First-principles data

## ordered Al$_{0.6}$Ga$_{0.2}$In$_{0.2}$N (Imm2)
PBEsol results
remark: without LO-TO splitting
highest Γ-point phonon frequency: 733 1/cm

## In2GaPAs2 (I-4m2)
PET-MAD-S 1.6 (machine-learned potential) results
mean atomic volume: 25.6 Å3/atom

## vacancy-ordered double perovskite Cs$_{2}$HfCl$_{6}$
SG4 results
mean atomic volume: 32.2 Å3/atom

## HfGeO$_{4}$ (I4$_{1}$/a), under uniaxial strain of +1.2% in the [100] direction
r²SCAN results
unit cell dimension c: 10.49 Å
ρ: 8.404 g/cm^3
mean NN distance: 1.834 Å
shortest Ge–neighbor distance in the first coordination shell: 1.772 Å
maximum first-shell bond length around germanium: 1.776 Å
average lateral strain: -0.362 %
measured: unstrained HfGeO4 (scheelite, I41/a): a = 4.85, c = 10.5 Å

## ZrSe$_{5}$ (Cmcm), under uniaxial strain of -1.6% in the [001] direction
r2SCAN+D3(BJ) results
maximum first-shell bond length around zirconium: 2.746 Å
average lateral strain: 0.282 %

## AgTlSe2 (C2/m)
r²SCAN results
mean atomic volume: 23.4 Å3/atom
measured: AgTlSe2 (P-31m): volume = 28.01 Å³/atom (diffraction)

## Al$_{2}$Se$_{3}$ (R$\bar{3}$m)
LDA results
mean atomic volume: 20.7 Å3/atom
measured: Al2Se3 (Cc): volume = 24.63 Å³/atom (diffraction)

## ordered Ba$_{0.25}$Sr$_{0.75}$HP (Imm2)
PBEsol results
remark: without LO-TO splitting
highest Γ-point phonon frequency: 2404 1/cm

## La$_{2}$CuOsSi$_{6}$ (Amm2)
PBEsol results
bulk modulus B: 116 GPa

## Ag$_{10}$PtAu (Fmmm), (100) plane strained biaxially by +1.5%
EAM (force field) results
minimum optical phonon frequency ω$_{min}$ at the Γ point (imaginary modes negative): 43.28 1/cm

## Sr$_{2}$NiAu$_{3}$Zn$_{4}$ (Amm2)
AM05 results
formation energy: -0.38 eV/atom

## AsNO (P3$_{2}$), with the lattice vectors of PNO
r2SCAN+D3(BJ) results
relative permittivity ε$_{r}$ (electronic contribution, averaged over directions): 4.332
static refractive index n(0) averaged over directions: 2.081
refractive index difference n$_{e}$ − n$_{o}$: 0.038

## ε1-Cu$_{3}$Ge, +3% equibiaxial strain in (010), other strain components zero
PET-OMAD-S (machine-learned potential) results
strain energy: 17.13 meV per atom
mean in-plane normal stress in the tension-positive convention: 7.001 GPa

## Nb$_{3}$SeS$_{8}$ (C2/m)
r2SCAN+D3(BJ) results
unit-cell edge length a: 11.48 Å
b-axis length: 7.016 Å
unit cell dimension c: 5.940 Å
ρ: 4.265 g/cm^3
mean NN distance: 2.441 Å
angle between the a and c axes of the conventional cell: 90.17 deg

## PtAg$_{5}$ (P$\bar{6}$m2)
TM results
DOS within ~0.2 eV of E$_{F}$: 0.331 states/eV per atom
energy difference ΔE with respect to the P$\bar{6}$2m phase: -14.50 meV per atom

## Ag$_{2}$ZnGeTe$_{4}$ (I$\bar{4}$2m)
LDA results
remark: without LO-TO splitting
highest Γ-point phonon frequency: 218 1/cm